Calculated properties

Task: estimate the DFT (PBEsol) result for a bromine-for-sulfur substitution (site 2 of 2) in ordered CdS0.75Se0.25 [No. 166] (1 of 12 replaced).
Answer: lattice parameter along the a axis 3.882 angstrom, length of lattice vector c 37.95 angstrom, average bond length at the dopant site (6 nearest neighbors) 2.885 angstrom and lattice volume change on a per-atom basis 1.678 %

Task: estimate the DFT (r2SCAN) result for Ba2PCl [R-3m].
Answer: lattice parameter along the a axis 4.660 angstrom, length of lattice vector c 22.64 angstrom, ρ 3.989 g/cm³, mean nearest-neighbour (NN) spacing 3.234 angstrom and shortest interatomic distance 3.177 angstrom
Measurements on it find a = 4.631, c = 22.71 Å (diffraction) and a density of 4.01 g/cm³ (anti-α-NaFeO2 type).

Task: estimate the DFT (PBEsol) result for an oxygen-for-nitrogen substitution (site 3 of 3) in ordered Sc0.8Al0.2N [No. 166] (1 of 20 replaced).
Answer: lattice parameter along the a axis 3.104 angstrom, length of lattice vector c 37.89 angstrom, average bond length at the dopant site (6 nearest neighbors) 2.241 angstrom and lattice volume change on a per-atom basis -0.344 %

Q: What does DFT (PBEsol) give for a phosphorus-for-selenium substitution (next to 2 Mo and 1 W) in a sheet of ordered W0.5Mo0.5Se2 (1 of 24 replaced)?
A: The lattice parameter along the a axis is 3.263 angstrom, the cell parameter along the b axis is 5.653 angstrom, the thickness excluding van der Waals radii is 3.412 angstrom, the average bond length at the dopant site (3 nearest neighbors) is 2.439 angstrom and the areal strain based on area per atom is -0.398 %.

Task: estimate the DFT (PBE) result for CdHgBe3Se5 [No. 44].
Answer: lattice parameter along the a axis 3.873 angstrom, cell parameter along the b axis 3.874 angstrom and length of lattice vector c 29.09 angstrom

Q: What does DFT (LDA) give for Ga substituting for Li in LiCd [Fd-3m] (1 in 16)?
A: The lattice parameter along the a axis is 6.479 angstrom, the average bond length at the dopant site (8 nearest neighbors) is 2.782 angstrom and the lattice volume change on a per-atom basis is 0.116 %.

Q: What does DFT (PBE) give for ordered LiGa0.5Al0.5O2 [No. 20]?
A: The lattice parameter along the a axis is 7.459 angstrom, the cell parameter along the b axis is 7.529 angstrom and the length of lattice vector c is 6.362 angstrom.

Q: What does DFT (PBEsol) give for CaGaN [No. 129]?
A: The lattice parameter along the a axis is 3.532 angstrom and the length of lattice vector c is 7.464 angstrom.
In experiments on it, a = 3.57, c = 7.558 Å (Z phase, filled θ-CuTi type).

Q: What does DFT (PBEsol) give for a (0001)-oriented slab of Sb (~7 Å thick)?
A: The lattice parameter along the a axis is 4.327 angstrom, the mean nearest-neighbour (NN) spacing is 2.921 angstrom and the thickness excluding van der Waals radii is 5.220 angstrom.

Q: What does DFT (LDA) give for a selenium-for-phosphorus substitution (site 1 of 3) in a sheet of GeP (1 of 18 replaced)?
A: The lattice parameter along the a axis is 3.622 angstrom, the cell parameter along the b axis is 20.88 angstrom, the thickness excluding van der Waals radii is 4.965 angstrom, the average bond length at the dopant site (3 nearest neighbors) is 2.474 angstrom and the areal strain based on area per atom is 0.790 %.

Task: estimate the DFT (PBEsol) result for RuIrGe2 [Pmn21].
Answer: lattice parameter along the a axis 3.062 angstrom, cell parameter along the b axis 5.876 angstrom, length of lattice vector c 6.545 angstrom, ρ 12.37 g/cm³, mean nearest-neighbour (NN) spacing 2.480 angstrom and shortest interatomic distance 2.473 angstrom

Task: estimate the DFT (PBEsol) result for Cl substituting for O (5-fold site) in Li7BiO6 [R3] (1 in 12).
Answer: lattice parameter along the a axis 5.728 angstrom, length of lattice vector c 15.74 angstrom, average bond length at the dopant site (5 nearest neighbors) 2.408 angstrom and lattice volume change on a per-atom basis 7.935 %

Task: estimate the DFT (PBE) result for a tellurium-for-antimony substitution (site 2 of 5) in In2Ga4PSb5 [No. 6] (1 of 10 replaced).
Answer: lattice parameter along the a axis 7.654 angstrom, cell parameter along the b axis 4.452 angstrom, length of lattice vector c 10.86 angstrom, average bond length at the dopant site (4 nearest neighbors) 2.837 angstrom and lattice volume change on a per-atom basis 1.243 %

Q: What does DFT (PBE) give for a boron-for-silicon substitution (site 2 of 2) in ordered Hf0.5Zr0.5SiO4 [No. 119] (16.7% B doping)?
A: The lattice parameter along the a axis is 6.633 angstrom, the length of lattice vector c is 5.951 angstrom, the average bond length at the dopant site (4 nearest neighbors) is 1.498 angstrom and the lattice volume change on a per-atom basis is -1.580 %.

Task: estimate the DFT (PBE) result for GaAl5As6 [No. 25].
Answer: lattice parameter along the a axis 4.059 angstrom, cell parameter along the b axis 12.18 angstrom and length of lattice vector c 5.726 angstrom

Task: estimate the DFT (PBE) result for a cadmium-for-gallium substitution in cubic spinel ZnGa2O4 (1 of 8 replaced).
Answer: lattice parameter along the a axis 8.532 angstrom, average bond length at the dopant site (6 nearest neighbors) 2.219 angstrom and lattice volume change on a per-atom basis 2.929 %